DFT results

Task: estimate the GW (G₀W₀@r²SCAN) result for MgCdSeTe (#156).
Answer: theoretical E_g^dir 2.208 eV

Task: estimate the LDA result for In2GaAlP4 (#160) (-0.8% (0001) biaxial strain).
Answer: theoretical E_g^dir 0.844 eV

Task: estimate the optB88-vdW result for C6H3I2NSe3 (#2).
Answer: theoretical E_g^dir 0.693 eV

Q: What does BEEF-vdW give for Rb2AgAuCl5F (#42)?
A: The theoretical E_g^dir is 1.075 eV.

Q: What does r²SCAN give for Cu4AlGa2BS8 (#5) (-1% (001) biaxial strain)?
A: The theoretical E_g^dir is 1.881 eV.

Q: What does HISS give for C2N2S4 (#14)?
A: The theoretical E_g^dir is 4.516 eV.

Task: estimate the B1WC result for SrMgSSe (R3m).
Answer: theoretical E_g^dir 3.698 eV

Q: What does r²SCAN+D3(BJ) give for Xe (#194) (pressurized to 1.5 GPa)?
A: The theoretical E_g^dir is 7.093 eV.
Measurements on Xe (Fm-3m) at ambient pressure find a band gap of 9.3 eV (exciton series limit in absorption and reflection).